Computed values

We ran DFT (r2SCAN) on rhombohedral Rb4Te in R-3m and found that its transparency bandwidth above the lowest plasmon energy is 1.42 eV, its hyperbolic bandwidth is 0.37 eV, its metric chroma (C*) is 30, its CIELAB lightness is 22, its a* is 30 and its yellowness (b*) is -4.

We ran DFT (r2SCAN) on Na2BaMgV2O8 in P-3 and found that its static relative permittivity is 11.2.

When YSeS in P4/nmm is calculated with r2SCAN+rVV10, from the optical spectrum, the Drude plasma frequency is 5.86 eV.

When ThZnAs2 in P3m1 is calculated with hybrid DFT (HSE06), the calculated VBM–CBM gap is 1.33 eV.

We ran DFT (r2SCAN) on ilmenite-type calcium metaplumbate and found that its E_f is -1.96 eV atom⁻¹.

When 2H-LiNbS2 is calculated with PET-OMAD, Reuss's bound at 300 K (on a structure that the potential relaxed and DFT didn't), the MLIP-predicted bulk modulus (Reuss average) at 300 K is 74 GPa.

When hexagonal trilithium antimonide is calculated with r2SCAN+D4, the E_f is -0.60 eV atom⁻¹.

When TiS3 in P21/m is calculated with hybrid DFT (HSE06), the calculated VBM–CBM gap is 1.07 eV. In experiments on TiS3 (P21/m), the optical gap is 1.07 eV (at an unstated temperature, from the photocurrent's spectrum, on interconnected ribbons).

We ran HSE06, on the structure from r2SCAN on NaScTi2O6 in Pc and found that its high-frequency dielectric constant (HSE06) is 5.09.

We ran DFT (PBEsol) on tetragonal lithium calcium orthosilicate in I-42m and found that its maximum longitudinal piezoelectric constant e_33 is 0.94 C/m², its piezoelectric charge coefficient d_33 along the direction of its maximum is 8.5 pC/N, its maximum piezoelectric voltage constant g_33 is 83.9 mV m/N, its maximum shear piezoelectric coefficient is 30.4 pC/N, its hydrostatic charge constant (d_h) is 0.0 pC/N and its highest piezoelectric coupling k² for thickness-longitudinal vibration is 5.3 %.

We ran r2SCAN+rVV10 on rhombohedral Li3Cu2S3 in R-3m and found that its calculated density is 3.40 g/cm^3, its energy relative to the most stable decomposition products is 26 meV/atom, its cohesive energy per atom is 3.73 eV atom⁻¹ and its electronic DOS g(E_F) is 0.37 per eV per atom.

When hexagonal CaCrC2 in P63/mmc is calculated with DFT (PBE), the V/N is 11.9 Å^3/atom.